K2Ca(CO3)2 (R-3m): calculated and measured properties

Volume: calculated: GGA-PBEsol 13.65 Å³/atom; r2SCAN, at 300 K with vibrations 14 Å³/atom; r²SCAN 13.68 Å³/atom; MACE-MPA-0+D3(BJ) (machine-learned potential) 14.02 Å³/atom; HSE 14.03 Å³/atom; PBEsol, at 300 K with vibrations, on the crystal relaxed again in that 14 Å³/atom; GGA-PBE 14.43 Å³/atom; revPBE 15.41 Å³/atom; MS2 13.79 Å³/atom; PET-OMAD-S (machine-learned potential) 13.63 Å³/atom; LDA 12.77 Å³/atom; PBE0 14.01 Å³/atom; vdW-DF3-opt2 13.53 Å³/atom; LDA+U 12.83 Å³/atom | measured: 13.76 Å³/atom (diffraction); 13.80 Å³/atom (diffraction)
Bulk modulus: calculated: PBE0 45.4 GPa; PBE+D3, Reuss's bound, as under hydrostatic pressure 43.9 GPa; revTPSS, Reuss's bound, as under hydrostatic pressure 36.8 GPa; r2SCAN+rVV10 57.9 GPa; revPBE 27.3 GPa; r²SCAN 53.2 GPa; PBE0, Reuss's bound, as under hydrostatic pressure 40.8 GPa; optB86b-vdW 52.8 GPa; revPBE, Reuss's bound, as under hydrostatic pressure 22.9 GPa; GGA-PBEsol 48.6 GPa; GGA-PBE 40.6 GPa; r2SCAN+D3 56.5 GPa; LDA 63.1 GPa; r2SCAN0, Reuss's bound, as under hydrostatic pressure 49.5 GPa | measured: 48.8 GPa (single crystal, 298 K, single-crystal synchrotron XRD in helium to 6 GPa); 46.9 GPa (single crystal, 295 K, single-crystal and powder synchrotron XRD in a diamond anvil cell)
Lattice constant a: calculated: PBE0 5.38 Å; r2SCAN+D3 5.368 Å; HSE06+D3 5.346 Å; RPBE 5.523 Å; LAK 5.375 Å; rev-vdW-DF2 5.398 Å; vdW-DF-cx 5.398 Å; GGA-PBEsol 5.365 Å; LDA 5.287 Å; BLYP 5.47 Å; r2SCAN+rVV10 5.367 Å; r²SCAN 5.395 Å; GGA-PBE 5.433 Å; HSE 5.382 Å | measured: 5.387 Å (diffraction); 5.38 Å (diffraction)